Computed values

| Crystal | Space group | System | experimental value | Method | Remark | net magnetic moment μ [μB/atom] |
|---|---|---|---|---|---|---|
| Ag₂AlCo | P3m1 | under an applied pressure of 2.5 GPa | - | BLYP | - | 0.2 |
| Fe3SiO5 | Pmn21 | - | - | PBE+U | - | 0.0 |
| HgMnSi | F4̄3m | - | - | PBE | not the ground state | 1.5 |
| Cl₂Co₂O₅Sr₃ | I4/mmm | uniaxial strain ε = +1.5% along [110] | - | LDA | doubtful | 0.3 |
| Ag₂F₅Mn | C2/c | - | - | r2SCAN | - | 0.0 |
| Eu₂MgO₃ | Immm | - | - | PBEsol | - | 2.3 |
| AsFeO₄Rb | Pna2₁ | - | - | PBE+U | - | 0.6 |
| EuB2ZrO6 | R-3c | - | - | PBE+U | - | 0.7 |
| cobalt monoxide (CoO) | I4̄m2 | - | - | PBE | - | 0.0 |
| BFN (Ba₂FeNbO₆) | Pmm2 | - | - | PBEsol | - | 0.4 |
| Co₃Mn₅Pt₂ | P4/mmm | - | - | rev-vdW-DF2 | - | 2.0 |
| CoGa₁₂Gd₄ | Im3̄m | - | - | PBE+U | - | 0.0 |
| Ge₂SbTe₅V | P3m1 | under biaxial strain of -2.25% in the (0001) plane, other dimensions fixed | - | LDA | - | 0.2 |
| MnNi₄Pd₂Pt | Pmmm | - | - | PBE | - | 0.9 |
| Cu₃Ir₂Ni | P3̄m1 | - | - | PBE | - | 0.2 |
| Gd5Re2C7 | Cmmm | - | - | PBE+U | - | 2.5 |
| CrMnSi₂ | P2₁ | - | - | PBE | - | 0.5 |
| Mn3NiN | Pm-3m | - | - | PBEsol | doubtful | 1.4 |
| NbNiO₄ | Immm | in the FeNbO₄ lattice | - | PBE | - | 0.0 |
| Fe₄Si₄Zr₃ | Immm | - | - | PBE | - | 0.0 |
| CuFeNbO₄ | P4₃22 | - | - | PBE+U | - | 0.3 |
| erbium orthotantalate (ErTaO₄) | I4̄m2 | - | - | PBE | - | 0.5 |
| Mn₂O₇SiW | Cm | - | - | SCAN | - | 0.9 |
| CaCoF₇Na₂ | Ima2 | - | - | PBE+U | - | 0.4 |
| O₆Sr₂VZr | P4/mmm | (001) in-plane biaxial strain of +3% | - | PBE | - | 0.1 |
| In2VCS | P-6m2 | - | - | r2SCAN | - | 0.2 |
| GeNi₂Sc₃Si₂ | Cmcm | - | - | PBE | - | 0.0 |
| CoFeNi | Imm2 | - | Fe0.333Co0.333Ni0.333 (alloy, Fm-3m): saturation moment per atom 1.702 μB (5 K, SQUID magnetometry) | PBEsol | - | 1.6 |
| monoclinic MnS₄Sb₂ | - | (001) in-plane biaxial strain of +0.75% | - | HSEsol | - | 0.7 |
| WTiV2O8 | Pm | - | - | r2SCAN | - | 0.3 |
| VSiC2 | P3m1 | spins alternating (10-10) planes | - | PBE | - | 0.0 |
| Cr₂FeSe₄ | Fd3̄m | in the FeCr₂S₄ lattice | - | r2SCAN | - | 0.3 |